Simulation summary

Within r2SCAN+rVV10, AlNiPdTi [F-43m] is found to have a formation energy of -0.7 eV per atom.
Within DFT-PBEsol, Li4HCl2Br [P2/m] (remark: without LO-TO splitting) is found to have a highest zone-center phonon of 715 cm⁻¹.
Y3IrZn2Al3 [P-62m] was studied in DFT-r2SCAN, where its density equals 6.181 g/cm³, its mean distance to the nearest neighbour equals 2.761 Å, its lattice constant a equals 7.042 Å, its lattice constant c equals 4.195 Å and its mean distance from the Zn site to its 9 nearest neighbours equals 2.922 Å.
Within rVV10, AgSeO3 [P-1] (remark: without LO-TO splitting) is found to have a highest zone-center phonon of 701 cm⁻¹.
Within r2SCAN+SOC, ordered CsNaSe0.5Te0.5 [P4mm] is found to have a volume of 37 Å³ per atom.
InCu2Ba2 [Immm] was studied in vdW-DF3-opt1, where its density of states within about 0.2 eV of the Fermi level equals 0.663 states/eV per atom.
In experiments on ZnS0.4Se0.6 (alloy, F-43m), the band gap is 2.83 eV (film, optical transmittance). Within HSE12s, ordered ZnS0.4Se0.6 [Imm2] is found to have a calculated smallest direct gap of 2.831 eV.
Within DFT-PBEsol, ordered Ti2In0.5Al0.5 [P-6m2] is found to have a resistivity times mean free path, ρλ (in the basal plane) of 17.29 10⁻¹⁶ Ω m², a resistivity times mean free path, ρλ (along c) of 9.753 10⁻¹⁶ Ω m², a Poisson's ratio (Hill average) of 0.286, a longitudinal speed of sound in a polycrystal of 6.041 km/s, a transverse speed of sound in a polycrystal of 3.309 km/s and an elastic Debye temperature of 427.0 K.
MoW2TiSi8 [Cmmm] was studied in DFT-PBEsol, where its formation energy equals -0.5 eV per atom.
Cd2AgBO4 [I-42m] was studied in DFT-r2SCAN, where its volume equals 12 Å³ per atom.
Within PET-OMAD-S (machine-learned potential), ordered InAs0.4Sb0.6 [R3m] is found to have a bulk modulus of 45 GPa.
Sr2Ba2AsSe2I [P2/m] was studied in DFT-r2SCAN, where its formation energy equals -2.0 eV per atom.
ordered HfPtSe3.5Te0.5 [P3m1] (at p = 4 GPa) was studied in rVV10, where its volume equals 23 Å³ per atom.
SnCoMnTi [F-43m] (biaxially strained by +1.5% in the (001) plane) was studied in HISS, where its lowest optical phonon at the zone centre (negative if imaginary) equals 228.4 cm⁻¹.
Within DFT-HSE06, GaLaSe2 [P2_1] (remark: without LO-TO splitting) is found to have a highest zone-center phonon of 230 cm⁻¹.
YScSe2 [P4/mmm] was studied in DFT-r2SCAN, where its volume equals 22 Å³ per atom.
Within DFT-r2SCAN, AuLiS [Cmcm] (remark: doubtful: it relaxed to a cell whose proportions differ from the given one's by over 8%; without LO-TO splitting) is found to have a highest zone-center phonon of 392 cm⁻¹.
Th2NAsO [P3m1] (biaxially strained by +1% in the (0001) plane) was studied in PBEsol+SOC, where its calculated smallest direct gap equals 0.980 eV.
Experiment gives unstrained MoGe2 (phase not stated) a band gap of 0 eV (metallic, no gap). Within DFT-PBEsol, C11b MoGe2 (uniaxially strained by -1.2% along [100]) is found to have a calculated band gap of 0.0 eV.
AgMgCsTe2 [Cmme] was studied in DFT-HSE06, where its calculated smallest direct gap equals 3.228 eV.
ScLaO3 [P6_3/mmc] was studied in DFT-PBEsol, where its lowest optical phonon at the zone centre (negative if imaginary) equals 77.95 cm⁻¹.
ordered Ge0.1Sn0.9 [R3m] (biaxially strained by +3% in the (0001) plane) was studied in SevenNet-l3i5 (machine-learned potential), where its volume equals 36 Å³ per atom.
ordered In0.75Al0.25As0.75Sb0.25 [R3m] was studied in DFT-r2SCAN, where its lattice constant a equals 4.320 Å, its lattice constant c equals 42.56 Å, its density equals 5.199 g/cm³ and its mean distance to the nearest neighbour equals 2.628 Å.
Within DFT-r2SCAN, ordered BeHg0.5Zn0.5Se2 [Cm] is found to have a shortest distance from Se to its first shell of neighbours of 2.193 Å and a longest distance from Se to its first shell of neighbours of 2.618 Å.